AlBiInSb in No. 160, (11-20) facet, 9.2 Å film
functional: DFT-PBE
mean nearest-neighbor separation: 2.757 Å
slab thickness between the outermost nuclei: 7.678 Å
smallest interatomic separation: 2.680 Å

2H-stannic sulfide, 2D sheet, 3 layers
functional: PBE+D3(BJ)
E_vac − E_VBM: 6.68 eV
lab value: SnS2 (P-3m1): ionisation energy 6.44 eV (single crystal, 300 K, slight surface contamination, possible band bending, XPS)

Mo2S3Se5W2 in No. 156
functional: PBE+D3(BJ)
lattice constant a: 3.229 Å
cell parameter along the c axis: 25.02 Å

Al4As3Sb in No. 215, Se(Sb) center, 1 in 4
functional: PET-OMat-S (machine-learned potential)
substitution energy: -1.06 eV

MoS4Ta in No. 187, neutral H(i) center, 24-atom cell
functional: PBE+rVV10L
density of states within about 0.4 eV of the Fermi energy: 0.244 states/eV per atom

w-boron nitride, (11-20) facet, 3.8 Å film
functional: DFT-PBE
calculated energy band gap: 2.18 eV
lab value: bulk BN (phase not stated): band gap 5.9 eV (298 K)

HfMoN2 in No. 187
functional: DFT (r2SCAN)
ΔEf: -0.95 eV per atom

Al3B2GaN6 in No. 8, neutral V(B) center (site 2 of 2), 36-atom cell
functional: DFT (r2SCAN)
remark: doubtful: the moment doesn't fit the electron count, so bands are partly filled on this k-mesh
M_tot per cell: 1.422 μB
max. atomic spin moment ms: 0.412 μB

C2TiV in No. 166
functional: DFT-PBE
lattice constant a: 3.000 Å
cell parameter along the c axis: 14.74 Å
D_calc: 5.325 g cm⁻³
mean nearest-neighbor separation: 2.112 Å
smallest interatomic separation: 2.099 Å

As4Ga5P in No. 160, (11-20) facet, 8.1 Å film
functional: hybrid DFT (HSE06)
calculated lowest direct band-gap energy E_dir: 2.012 eV
lab value: bulk As4Ga5P (alloy, F-43m): band gap 1.62 eV (300 K)

Cu2Ni in No. 71, (010) facet, 7.0 Å film
functional: vdW-DF-cx
density of states within about 0.2 eV of the Fermi energy: 0.837 states/eV per atom

CdO8Sn2Zn3 in No. 6
functional: DFT-PBEsol
remark: doubtful: the cell and its end members may not have kept one structure
mixing enthalpy with respect to Pbam Cd2SnO4 and Pbam Zn2SnO4: 38.04 meV/atom

As2BaLi2MgO8 in No. 147
functional: MACE-MPA-0 (machine-learned potential)
C44: 47.50 GPa
highest phonon frequency at q = 0 for the cell used in the calculation: 807.7 cm-1
ν_VRH: 0.254
aggregate compressional wave velocity VP: 5.819 km s⁻¹
aggregate shear-wave velocity VS: 3.340 km s⁻¹
ΘD (elastic): 476.1 K

As2Ga3Sb in No. 44, (010) facet, 18.5 Å film
functional: HSE06@PBE
E_vac − E_CBM: 3.74 eV

Mg2O3Zn in No. 164, (10-10) facet, 10.4 Å film
functional: hybrid DFT (HSE06)
E_vac − E_VBM: 4.90 eV

P4Si3 in No. 176
functional: PET-OMAD-S (machine-learned potential)
average volume per atom: 21.2 Å^3/atom

AlGaS3 in No. 12
functional: DFT-PBEsol
remark: doubtful
harmonic mean of the directional hole effective masses: 0.454 m_e

MgO4Zn3 in No. 38
functional: rigid-ion Morse (force field)
average volume per atom: 12.3 Å^3/atom

CdIn4O8Zn in No. 216, N(O) center (next to 1 Cd and 3 In), 12.5% N
functional: DFT-PBEsol
M_tot per cell: 1 μB
max. atomic spin moment ms: 0.421 μB

NiGe, (100) film, about 8 Å thick
functional: DFT-PBE
density of states within about 0.2 eV of the Fermi energy: 0.563 states/eV per atom

MoSTe in R3m, sheet, 2 layers
functional: PBE+D3(BJ)
remark: doubtful
E_vac − E_VBM: 5.84 eV

BaF4Sr in No. 166
functional: DFT-PBE
calculated energy band gap: 6.46 eV

3R-copper(I) aluminate, neutral Al(Cu) center, under +0.8% of biaxial strain in the (0001) plane, 28-atom cell, from the pure elements
functional: DFT-PBEsol
E_f: -0.38 eV

alpha-argentic fluoride
functional: DFT (LDA)
density of states within about 0.4 eV of the Fermi energy: 0.550 states/eV per atom

As4GaIn4P in No. 160, (11-20) facet, 8.4 Å film
functional: DFT-PBEsol
E_vac − E_CBM: 4.01 eV

CoRh in No. 59, (100) facet, 5.2 Å film
functional: DFT (r2SCAN)
remark: doubtful: it includes the strain energy of another functional's geometry
surface energy σ: 2.36 J m-2

L12 PdPt3
functional: DFT-PBEsol
average volume per atom: 14.9 Å^3/atom

β-aluminum trifluoride, neutral V(Al) center (site 2 of 2), 24-atom cell
functional: DFT-PBE
average outward movement of the atoms coordinating the defect site: -0.032 Å
maximum atomic displacement in the host lattice: 0.369 Å

VMoC in I-4m2, (100) surface, 8.3 Å film
functional: DFT-PBEsol
mean nearest-neighbor separation: 2.005 Å
slab thickness between the outermost nuclei: 6.517 Å
smallest interatomic separation: 1.943 Å

HfZr in P-6m2, (11-20) surface, 9.7 Å film
functional: DFT (LDA)
remark: doubtful
density of states within about 0.2 eV of the Fermi energy: 0.963 states/eV per atom

LaY in No. 187, (11-20) facet, 10.7 Å film
functional: DFT (LDA)
surface energy σ: 1.03 J m-2

GeSnTe2 in No. 123, (110) facet, 6.1 Å film
functional: DFT-PBEsol
E_vac − E_VBM: 3.96 eV